First-principles data

Crystal & Space group & Case & Functional & Remark & Result & lab value \\
\hline
MgGe2I6 & #12 & - & vdW-DF2 & - & hole effective mass (harmonic mean over directions) 0.904 mₑ & - \\
ordered ZnS0.2Te0.1Se0.7 & #5 & middle pair & hybrid DFT (HSE06) & - & minimum distance between the two tellurium atoms 5.628 Å & - \\
ScRhAu2 (100) & #119 & 4.0 Å film & hybrid DFT (HSE06) & - & E_vac − E_F 4.24 eV & - \\
Sr2Cu2Zn & C2/m & - & HISS & - & DOS within ~0.4 eV of E_F 0.419 states/eV per atom & - \\
Pb5SnSe6 & #164 & neutral Se vacancy (site 2 of 3), 36-atom cell & DFT (r2SCAN) & - & mean outward relaxation of the nearest neighbours around the defect -0.090 Å; maximum host-atom displacement 0.095 Å & - \\
RbNaCuP & P21/m & neutral Cu vacancy, 32-atom cell & DD-r²SCANH & - & calculated maximum bandgap in the neighbourhood of the Fermi energy 0.971 eV; calculated energy gap between occupied and unoccupied states 0.296 eV; net μ_spin per cell 1 μB; highest spin moment of any atom 0.171 μB & - \\
Al8PAs3Sb4 & Pm & neutral Sb vacancy (site 4 of 4), 32-atom cell, from the pure elements & r²SCAN+D4 & doubtful: it includes the strain energy of another functional's geometry & E_f 3.56 eV & - \\
Hf2CoSn & #11 & - & mBEEF & - & DOS within ~0.4 eV of E_F 0.753 states/eV per atom & - \\
Sn3S4Se2 & R3 & sheet, 1 layer & GW (G₀W₀@r²SCAN) & - & calculated minimum direct band gap 3.264 eV & - \\
TaIr & #51 & Sc dopant on a Ta site (site 2 of 2), 1 in 12 & DFT (r2SCAN) & - & substitution energy E_sub -0.18 eV & - \\
orthorhombic La2CoO4 & Cmce & - & PET-OMat-S (machine-learned potential) & - & cell volume per atom 14.1 Å³ per atom & volume = 13.50 Å³/atom (diffraction) \\
Fe2CoNiGe8 & #71 & - & optB88-vdW & doubtful: it includes the strain energy of another functional's geometry & energy of mixing ΔE_mix (reference states: FeCoGe4 and FeNiGe4, both in space group Cmmm) -3.230 meV atom⁻¹ & - \\
ordered Cd0.5Zn0.5S & #115 & neutral Cd vacancy, 32-atom cell, from the pure elements & MACE-MPA-0 (machine-learned potential) & - & E_f 2.82 eV & - \\
Ba2Sr7 & #162 & neutral Ba vacancy, 27-atom cell & r²SCAN+D4 & doubtful: the moment doesn't fit the electron count, so bands are partly filled on this k-mesh & calculated energy gap between occupied and unoccupied states 0.000 eV & - \\
Hf2TiPd2Ni2Sb4 & P1 & Cu substituting for Ni (site 1 of 2), 1 in 6 & hybrid DFT (HSE06) & - & DOS within ~0.4 eV of E_F 0.274 states/eV per atom & - \\
Sr2Pd2Zn3 & #12 & - & DFT (PBEsol) & - & E_f -0.48 eV per atom & - \\
KAlSeTe & #24 & - & DFT (PBEsol) & - & average electron effective mass 0.24 mₑ & - \\
ordered In0.8Ga0.2P0.2Sb0.8 & #8 & neutral antisite In on the Sb sublattice (site 1 of 4), 30-atom cell, from the pure elements & DFT (r2SCAN) & - & E_f 1.60 eV & - \\
ordered Ni2Sn0.5Ge0.5S4 & #216 & - & PET-OMat-S (machine-learned potential) & - & E_f -0.27 eV per atom & - \\
Ag2SiTe3 (010) & #36 & 11.4 Å film & WC & - & electron affinity χ 4.19 eV & - \\
Rb2FeSe2O6 & R-3m & neutral Se vacancy, 44-atom cell, from the pure elements & r²SCAN+rVV10 & doubtful: it includes the strain energy of another functional's geometry & E_f 1.96 eV & - \\
Ti3MoRuCo & #99 & neutral Ru vacancy, 24-atom cell & r²SCAN+rVV10 & - & DOS within ~0.4 eV of E_F 0.810 states/eV per atom; degree of spin polarisation around E_F 7.31 %; net μ_spin per cell 2.77 μB; highest spin moment of any atom 1.264 μB & - \\
HfZr2Rh3 & - & slab model of the (001) surface, about 15 Å thick (on the ordered crystal's own axes), with Co for the outermost Rh & OFR2 & - & DOS within ~0.2 eV of E_F 0.575 states/eV per atom & - \\
W4C3 & #166 & - & DFT (PBEsol) & - & DOS within ~0.4 eV of E_F 0.505 states/eV per atom & - \\
SrNiGe2 & #166 & neutral antisite Ge on the Ni sublattice, 32-atom cell & DFT (r2SCAN) & - & DOS within ~0.4 eV of E_F 0.302 states/eV per atom & - \\
Ag2Cu7 (11-20) & #148 & 9.1 Å film & DFT (PBEsol) & doubtful & DOS within ~0.2 eV of E_F 0.337 states/eV per atom & - \\
K2NaCuF6 & Fm-3m & - & DD-RSH-CAM & not the ground state & calculated VBM–CBM gap 9.00 eV & - \\
Zr4GaB & #124 & - & DFT (r2SCAN) & - & DOS within ~0.4 eV of E_F 0.996 states/eV per atom & - \\
WAl & - & slab model of the (001) surface, about 12 Å thick ({100} on the underlying cubic axes), with Pt for the outermost Al & DFT (r2SCAN) & - & E_vac − E_F 5.07 eV & - \\
AuAgIn & #156 & Pb dopant on an In site (site 4 of 4), 1 in 16 & hybrid DFT (HSE06) & doubtful: it includes the strain energy of another functional's geometry & substitution energy E_sub 0.56 eV & - \\
Ba3SiO5 (tribarium silicate) & #140 & Te dopant on a Si site, 1 in 4 & DFT (r2SCAN) & - & substitution energy E_sub 7.42 eV & - \\
YAg8Al4 & #12 & Pb dopant on an Ag site (12-fold site), 1 in 16 & hybrid DFT (HSE06) & - & substitution energy E_sub 1.01 eV & - \\